Simulation summary

[PBE] Ti3TaSi8 in C222, Hf substituting for Ti (site 2 of 2), 1 in 6: a-axis lattice constant = 8.336 Å, lattice constant b = 8.633 Å, unit-cell edge length c = 4.853 Å, ⟨d_NN⟩ (dopant site, 10-fold coordination) = 2.743 Å, change in cell volume per atom = 1.898 %
[PBEsol] titanium (Ti), thin (10-10)-oriented layer, ca. 10 Å thick: a-axis lattice constant = 2.900 Å, lattice constant b = 4.585 Å, average distance from each atom to its closest neighbor = 2.805 Å, separation of the outermost nuclei along the surface normal = 8.239 Å
[PBEsol] TlIn3N4 in P3m1, trigonal, substitutional mercury impurity at the indium site (site 2 of 3), sublattice concentration 1/12: a-axis lattice constant = 3.570 Å, unit-cell edge length c = 11.63 Å, ⟨d_NN⟩ (dopant site, 4-fold coordination) = 2.273 Å, change in cell volume per atom = 0.604 %
[r²SCAN] indium mononitride (InN), substitutional oxygen impurity at the nitrogen site, 12.5% O-doped: a-axis lattice constant = 3.562 Å, unit-cell edge length c = 5.770 Å, ⟨d_NN⟩ (dopant site, 4-fold coordination) = 2.225 Å, change in cell volume per atom = 1.355 %
[PBEsol] Cs2PbO3 in Cmcm, orthorhombic: a-axis lattice constant = 11.24 Å, lattice constant b = 7.731 Å, unit-cell edge length c = 6.063 Å, mass density = 6.567 g/cc, average distance from each atom to its closest neighbor = 2.375 Å, average nearest-neighbor distance around Cs (CN = 5) = 3.057 Å
[rev-vdW-DF2] Fe2AsI in P4mm, tetragonal: a-axis lattice constant = 3.589 Å, unit-cell edge length c = 6.132 Å, mass density = 6.593 g/cc, average distance from each atom to its closest neighbor = 2.477 Å, average layer-to-layer distance = 6.132 Å
[PBEsol] tantalum diarsenide (TaAs2) in C2/m, monoclinic: a-axis lattice constant = 9.345 Å, lattice constant b = 3.373 Å, unit-cell edge length c = 7.755 Å, mass density = 10.35 g/cc, average distance from each atom to its closest neighbor = 2.595 Å, conventional unit cell angle β = 119.7 degrees [lab value: a = 9.337, b = 3.385, c = 7.771 Å (monoclinic OsGe2-type, C2/m setting, powder XRD, on the paper's own axes), density = 10.34 g/cm³ (NbAs2 type, X-ray density, X-ray diffraction)]
[PBE+D3(BJ)] TiMoS2Te2 in P-6m2, hexagonal, substitutional niobium impurity at the molybdenum site, 25% Nb-doped: a-axis lattice constant = 3.402 Å, unit-cell edge length c = 12.49 Å, ⟨d_NN⟩ (dopant site, 6-fold coordination) = 2.756 Å, change in cell volume per atom = 0.699 %
[PBE] InAlO3 in R32, rhombohedral: a-axis lattice constant = 5.240 Å, unit-cell edge length c = 13.76 Å
[r²SCAN] Ga2NP in P3m1, trigonal, substitutional silicon impurity at the nitrogen site (site 1 of 2), sublattice concentration 1/8: a-axis lattice constant = 3.564 Å, unit-cell edge length c = 11.81 Å, ⟨d_NN⟩ (dopant site, 4-fold coordination) = 2.294 Å, change in cell volume per atom = 4.176 %
[r²SCAN] InGaAlAs3 in P3m1, trigonal, substitutional cadmium impurity at the indium site, sublattice concentration 1/4: a-axis lattice constant = 4.083 Å, unit-cell edge length c = 10.19 Å, ⟨d_NN⟩ (dopant site, 4-fold coordination) = 2.597 Å, change in cell volume per atom = -0.435 %
[r²SCAN] silver manganese phosphate (AgMnPO4) in P-1, triclinic, substitutional tin impurity at the phosphorus site (site 1 of 2), sublattice concentration 1/4: a-axis lattice constant = 5.689 Å, lattice constant b = 7.133 Å, unit-cell edge length c = 9.518 Å, ⟨d_NN⟩ (dopant site, 4-fold coordination) = 1.998 Å, change in cell volume per atom = 2.576 %
[PBEsol] CaPbMo2O8 in I-4: a-axis lattice constant = 5.325 Å, unit-cell edge length c = 11.66 Å
[r²SCAN] β-MoSi2 in P6222: a-axis lattice constant = 4.584 Å, unit-cell edge length c = 6.577 Å [lab value: a = 4.596, c = 6.55 Å (β, CrSi2 type)]
[PBEsol] CoNiSi4 in P4/mmm, As substituting for Si, under -1% of biaxial strain in the (001) plane, 6.25% As: a-axis lattice constant = 3.733 Å, unit-cell edge length c = 5.464 Å, ⟨d_NN⟩ (dopant site, 4-fold coordination) = 2.338 Å, change in cell volume per atom = 0.951 %
[PBE+D3(BJ)] 3R-Ta2CS2 in R-3m, P substituting for S, 1 in 14: a-axis lattice constant = 3.256 Å, unit-cell edge length c = 25.07 Å, ⟨d_NN⟩ (dopant site, 3-fold coordination) = 2.513 Å, change in cell volume per atom = -0.468 %